Simulation summary

HSE12+SOC run on Sc5PdGa4 (P4/mmm, No. 123) finished: calculated band gap = 0.00 eV
rMS-RPBEl run on C2H12Ga2N2 (P21/c, No. 14), +0.75% shear strain between [001] and [010] finished: calculated band gap = 5.40 eV
SG4 run on AgLiAl2Te4 (I-4, No. 82) finished: calculated band gap = 1.82 eV
GGA-PBEsol run on Th2NAsO (P2/m, No. 10) finished: calculated band gap = 0.57 eV
HSE run on Ba3W2O9 (R-3m, No. 166) finished: calculated band gap = 4.16 eV
r2SCANh run on Pb6STe5 (C2/m, No. 12) finished: calculated band gap = 1.35 eV
HSEsol run on TiNiAl6 (C2, No. 5), -1.6% uniaxial strain along [100] finished: calculated band gap = 0.00 eV
WC run on K2PdF3Br (Amm2, No. 38) finished: calculated band gap = 0.88 eV
mBJ run on Pb2LaBiO6 (C2/m, No. 12) finished: calculated band gap = 2.18 eV
r²SCAN run on WNi2 (I4/mmm, No. 139) finished: calculated band gap = 0.00 eV
vdW-DF3-opt1 run on β-HgS (F-43m, No. 216) finished: calculated band gap = 0.00 eV; vs measured: HgS (F-43m): optical gap = 0.54 eV (film, absorption edge from transmission and reflection)
mBJ run on reidite (ZrSiO4) (I41/a, No. 88) finished: calculated band gap = 5.27 eV; vs measured: ZrSiO4 (amorphous): band gap = 6.0 eV